Calculated properties

At the r2SCAN+U level, the (112̄3) surface plane of MoO₆Sc₃ (R3̄, rhombohedral) (outermost layer half a layer of O, subsurface half a layer of Mo, half a layer of O and O, from the bulk band edges) shows an ionization potential of 5.10 eV.
According to r²SCAN, the (102) surface of La2MoO6 (I-42m) (ending in O (out of LaO) over La (out of LaO) and O, from the bulk band edges) has an ionization potential of 6.50 eV.
According to HSE, the (112̄0) surface plane of GaLa₃MnS₇ (P6₃, hexagonal) (outermost layer La, subsurface LaS₂, from the bulk band edges) has an ionization potential of 4.58 eV.
According to r²SCAN, the (111) surface plane of Ba₆O₈Zr (Fm3̄m, cubic) (outermost layer half a layer of Ba, subsurface O, from the bulk band edges) has an ionization potential of 2.11 eV.
At the HSE level, the (101̄1) surface plane of iron(III) selenite (Fe₂(SeO₃)₃) (P6₃/m, hexagonal) (outermost layer O, subsurface Se, from the bulk band edges) shows an ionization potential of 7.74 eV.
According to HSE, the (110) surface plane of CaN₂OW (Pmc2₁, orthorhombic) (outermost layer O, subsurface N, from the bulk band edges) has an ionization potential of 6.43 eV.
At the HSE level, the (001) surface plane of CuKNd₂S₄ (Cmcm, orthorhombic) (outermost layer half a layer of KCuS, subsurface S, from the bulk band edges) (remark: 4f levels left out) shows an ionization potential of 5.47 eV.
According to r²SCAN, the (011̄2) surface plane of ilmenite-type calcium metastannate (outermost layer O, subsurface O and Ca, from the bulk band edges) has an ionization potential of 6.18 eV. Experiment gives CaSnO3 (Pnma) an ionisation energy of 8.305 eV (film, 12 nm, in situ UPS).